DFT results

formula; space group; case; measured; functional; result
orthorhombic V6Mo3Ti2Cr; Immm; -; -; r²SCAN; "electronic density of states near the Fermi level (within about 0.4 eV) 1.287 states/eV per atom; maximum phonon frequency at Γ (simulation cell) 286.5 cm-1; formation energy referenced to the Fm-3m phases of V2MoCr and V2MoTi -2.901 meV per atom"
monoclinic CrCuSe4; P2/m; -; -; DFT-LDA; "electronic density of states near the Fermi level (within about 0.4 eV) 0.414 states/eV per atom; maximum local spin moment 2.603 Bohr magnetons"
trigonal ZrTaC2; P-3m1; -; -; GGA-PBEsol; electronic density of states near the Fermi level (within about 0.4 eV) 0.256 states/eV per atom
Mg3HgRhNi; C2; -; -; GGA-PBEsol; "electronic density of states near the Fermi level (within about 0.4 eV) 0.471 states/eV per atom; Hill shear modulus 27.43 GPa; E_Hill 72.42 GPa; maximum phonon frequency at Γ (simulation cell) 318.4 cm-1; formation energy referenced to the I422 phases of Mg4RhNi and Hg4RhNi -55.02 meV per atom; Hill-averaged Poisson ratio 0.320"
hexagonal MnB2; P63/mmc; using the WB2 cell parameters; unstrained MnB2 (P6/mmm): ordered moment = 2.6 μB (for Mn, by neutron diffraction); AM05; "electronic density of states near the Fermi level (within about 0.4 eV) 0.601 states/eV per atom; spin polarisation near the Fermi level 36.86 %; maximum local spin moment 2.141 Bohr magnetons"
tetragonal Cd2TeO; P-4m2; -; -; HSE; electronic density of states near the Fermi level (within about 0.4 eV) 0.177 states/eV per atom
ZrNb2Pd3Zn6; Imm2; -; -; HSE; electronic density of states near the Fermi level (within about 0.4 eV) 0.287 states/eV per atom
trigonal Mo2Sn2PtS10; P-3m1; -; -; r²SCAN+rVV10; "electronic density of states near the Fermi level (within about 0.4 eV) 0.252 states/eV per atom; spin polarisation near the Fermi level -5.88 %; maximum local spin moment 0.122 Bohr magnetons"